DFT results

SrLi₂Se₂ [C2/c] was studied in DFT-HSE06, where its calculated Eg equals 3.67 eV.

Within DFT-HSE06, YSc₅AlN₇ [R3m] is found to have a calculated Eg of 1.00 eV.

Within DFT-PBEsol, ordered Ti₂IrSi₁.₅Ge₀.₅ [Amm2] is found to have a calculated Eg of 0.00 eV.

Within HISS, Li₁₄Mn₂O₉ [P3̄] (ε_biax = +1% in the (0001) plane) is found to have a calculated Eg of 4.87 eV.

AgSbS2 [Pnma] (+0.5% biaxial strain in the (010) plane) was studied in OFR2, where its calculated Eg equals 1.24 eV. As measured, unstrained AgSbS2 (phase not stated) has a band gap of 1.73 eV.

Within DFT-HSE06, LuAlH₆ [R3̄m] (at 2 GPa) is found to have a calculated Eg of 3.03 eV.

SrCuAs [I4₁md] (using the BaCuAs cell parameters) was studied in r2SCAN+SOC (remark: doubtful: the gap is so narrow that the bands may be crossed or inverted), where its calculated Eg equals 0.13 eV.

Within DFT-PBEsol, Ni4Ru3Al [Pmmm] (+1.5% biaxial strain in the (001) plane, other dimensions held) is found to have a calculated Eg of 0.00 eV.

NiAl₃ [Pmmm] (-2.4% biaxial strain parallel to (010), zero out-of-plane strain) was studied in DFT-HSE06, where its calculated Eg equals 0.00 eV. Experiment gives unstrained NiAl3 (Pnma) a band gap of 0 eV (metallic, no gap).

Within DD-r2SCANH, C₂H₉N₄O₄As [Cc] (at 1 GPa) is found to have a calculated Eg of 8.50 eV.

TiRu2Si [Fm-3m] (-0.5% uniaxial strain along [110]) was studied in DFT-HSE06, where its calculated Eg equals 0.71 eV. Measurements on unstrained TiRu2Si (Fm-3m) find a band gap of 0.24 eV (polycrystal).

AgYPo2 [R-3m] was studied in DFT-PBEsol, where its calculated Eg equals 0.41 eV.